Task: estimate the PET-OMAD-S (machine-learned potential) result for VCuAl in P4/nmm.
Answer: cell volume per atom 13.1 Å³ per atom

In experiments on La2Cu2O5 (Pbam), the volume is 12.44 Å³/atom (10 K, diffraction).
Task: estimate the SevenNet-0 (machine-learned potential) result for La$_2$Cu$_2$O$_5$ in C2/m.
Answer: cell volume per atom 14.3 Å³ per atom

Q: What does HSE06 give for Pb$_4$SnS$_3$Se$_2$ in Imm2?
A: The cell volume per atom is 27.3 Å³ per atom.

Task: estimate the PBEsol result for Cs$_2$NiCl$_5$ in I4mm.
Answer: cell volume per atom 31.6 Å³ per atom

Q: What does MACE-MPA-0 (machine-learned potential) give for Ga$_3$Al$_2$B$_3$P$_8$ in P222?
A: The cell volume per atom is 17.1 Å³ per atom.

Q: What does r2SCAN give for PtPd$_2$Au in R-3m?
A: The cell volume per atom is 15.6 Å³ per atom.

Q: What does PBEsol give for Zn3Ru2OsF18 in P3?
A: The cell volume per atom is 12.9 Å³ per atom.

Task: estimate the r2SCAN result for WFe$_2$Al in P4/mmm.
Answer: cell volume per atom 12.2 Å³ per atom